First-principles data

Formula  Space group  System  lab value  Method  Remark  Result
ScInSiGeO7  P1  -  -  r2SCAN meta-GGA  -  volume 12.3 Å³ per atom
InGa3N4 (indium gallium nitride)  P3m1  -1% uniaxial strain along [0001]  -  DFT (PBEsol)  -  lattice constant a 3.271 Å; lattice constant c 10.60 Å; density 6.427 g/cm³; mean distance to the nearest neighbour 1.956 Å; shortest distance from In to its first shell of neighbours 2.071 Å; longest distance from In to its first shell of neighbours 2.155 Å
2H-CuGaO2  P6_3/mmc  +1.6% biaxial strain in the (0001) plane  unstrained CuGaO2 (Pna21): band gap 1.47 eV (powder, diffuse reflectance absorption edge)  HSE06+D3(BJ)  -  calculated smallest direct gap 3.418 eV
intermetallic FeNi2  Cmmm  +1.5% biaxial strain in the (100) plane  -  DFT (PBE)  -  density of states within about 0.2 eV of the Fermi level 0.833 states/eV per atom; spin polarisation near the Fermi level -61.99 %; largest spin moment on one atom 2.770 μB; energy relative to the unstrained cell 3.115 meV/atom; mean in-plane stress, positive in tension 3.074 GPa
SnSi2CGe2  Imm2  -  -  DFT (PBEsol)  -  volume 19.0 Å³ per atom
α-alane (AlH3)  -  -2.25% biaxial strain in the (10-10) plane  -  PET-OMAD-S (machine-learned potential)  -  energy relative to the unstrained cell 2.709 meV/atom; mean in-plane stress, positive in tension -2.671 GPa
GeBi2Te4  -  atomically thin sheet, +2% uniaxial strain along a shortest lattice vector, other dimensions held  -  SCAN  -  hole mass (harmonic mean over directions) 0.524 m_e
TaNbO5 (tantalum niobium oxide)  P2_1/m  -  -  MACE-MPA-0 (machine-learned potential)  -  formation energy -2.88 eV per atom
ScAlB2N4  P3m1  on the lattice of GaAlB2N4  -  DFT (PBEsol)  without LO-TO splitting  highest zone-center phonon frequency 1222 cm⁻¹
BAl2N3  P3m1  at 3 GPa  -  HSE06@PBE  -  calculated band gap 4.34 eV
ZnS (zinc sulfide)  P6_3mc  +1.6% biaxial strain in the (11-20) plane  unstrained ZnS (phase not stated): hole mass 0.57 m_e (weighted average)  vdW-DF-C09  -  hole mass (harmonic mean over directions) 0.524 m_e
In5GaTe2Se4  -  sheet, -1.5% biaxial strain in its plane  -  DFT (PBEsol)  -  mean electron effective mass 0.17 electron masses